At the hybrid DFT (HSE06) level, the (11-20) surface of In3AlAs4 (P3m1) (8.4 Å film) shows a computed energy gap of 1.91 eV.

In experiments on bulk KN2Ta (Pbca), the band gap is 2.5 eV (powder, diffuse reflectance). At the hybrid DFT (HSE06) level, a (110)-oriented KN$_{2}$Ta surface (No. 122) (6.1 Å thin film) shows a computed energy gap of 1.66 eV.

At the hybrid DFT (HSE06) level, the (110) surface of half-Heusler ZrPdGe (F-43m) (4.3 Å film) shows a computed energy gap of 0.72 eV.

According to HISS+SOC, a (110)-oriented AlCuIrTi surface (No. 216) (6.4 Å thin film) has a computed energy gap of 0.00 eV.